DFT results

V3B2 [P4/mbm, no. 127], (001)-plane biaxial strain: -0.8% by SevenNet-l3i5 (machine-learned potential) -> mean atomic volume 9.8 Å3/atom; vs expt.: unstrained V3B2 (P4/mbm): volume = 10.02 Å³/atom (diffraction)
RbBeP [P63/mmc] by PBEsol -> mean atomic volume 21.9 Å3/atom
VPO5 [P4/nmm], started as P4/n by PET-OMAD-S (machine-learned potential) -> bulk modulus B_0 51 GPa
Mg3HgZn4Se8 [P3m1, no. 156], (0001)-plane biaxial strain: -3% by HSE06 -> (0001) out-of-plane strain 2.155 %